DFT results

DFT-r2SCAN gives MgYB$_{14}$ in Imma, No. 74 a volume of 8.1 Å³ per atom.

DFT-r2SCAN gives InAu$_3$Ba$_2$Ge$_4$ in P$\bar{4}$m2, No. 115 a volume of 23.4 Å³ per atom.

DFT-r2SCAN gives W$_2$ZrB$_4$ in Immm, No. 71 a volume of 10.2 Å³ per atom.

r2SCAN+rVV10 gives InSr$_2$S$_4$ in P$\bar{1}$, No. 2 a volume of 25.1 Å³ per atom.

r2SCAN+U predicts that V$_2$MnCdO$_7$ in C2, No. 5 has a volume of 13.4 Å³ per atom.

DFT-r2SCAN predicts that TiCoPt2 in I4/mmm has a volume of 14.2 Å³ per atom.

DFT-r2SCAN gives AuAgY$_2$ in P4/mmm, No. 123 a volume of 23.4 Å³ per atom.

DFT-r2SCAN gives AuRhGe$_2$ in R$\bar{3}$m, No. 166 a volume of 17.3 Å³ per atom.

r2SCAN+rVV10 predicts that OsAg$_2$BaBr$_8$ in P$\bar{1}$, No. 2 has a volume of 28.7 Å³ per atom.

r2SCAN+rVV10 gives Cs$_5$P$_2$I in I4/mcm, No. 140 a volume of 43.9 Å³ per atom.

r2SCAN+rVV10 predicts that PbSnCl4 in P21/c has a volume of 28.7 Å³ per atom.

DFT-r2SCAN gives Ga$_2$Nb$_3$TiN$_2$ in P3m1, No. 156 a volume of 13.6 Å³ per atom.

r2SCAN+rVV10 gives MoNb$_2$Se$_4$S$_2$ in R3m, No. 160 a volume of 20.9 Å³ per atom.

r2SCAN+U predicts that WO$_5$P in P2$_1$2$_1$2$_1$, No. 19 has a volume of 13.8 Å³ per atom. As measured, WO5P (Pna21) has a volume of 13.67 Å³/atom (diffraction).

DFT-r2SCAN predicts that Ag$_7$Se$_3$S in Cm, No. 8 has a volume of 22.0 Å³ per atom.

DFT-r2SCAN gives Y$_5$SiS$_4$ in I4/m, No. 87 a volume of 22.0 Å³ per atom.

r2SCAN+rVV10 gives 1T-cobalt diselenide a volume of 17.7 Å³ per atom. In experiments on CoSe2 (Pa-3), the volume is 16.76 Å³/atom (diffraction).

DFT-r2SCAN predicts that PdThPH in P$\bar{6}$m2, No. 187 has a volume of 15.6 Å³ per atom.

DFT-r2SCAN predicts that LiBa2AlSi2 in Ibam has a volume of 26.6 Å³ per atom.

r2SCAN+rVV10 gives C$_9$H$_9$ClN$_4$O in P$\bar{1}$, No. 2 a volume of 9.6 Å³ per atom. In experiments on C9H9ClN4O (P-1), the volume is 10.42 Å³/atom (293 K, diffraction).

DFT-r2SCAN gives Mg$_3$Sr in R$\bar{3}$m, No. 166 a volume of 29.6 Å³ per atom.

DFT-r2SCAN gives Al$_2$Ga$_2$Ba in I4/mmm, No. 139 a volume of 22.4 Å³ per atom.

DFT-r2SCAN gives CuZr$_3$C in Cmcm, No. 63 a volume of 17.2 Å³ per atom.

DFT-r2SCAN gives Hf2AlSn3 in Amm2 a volume of 21.3 Å³ per atom.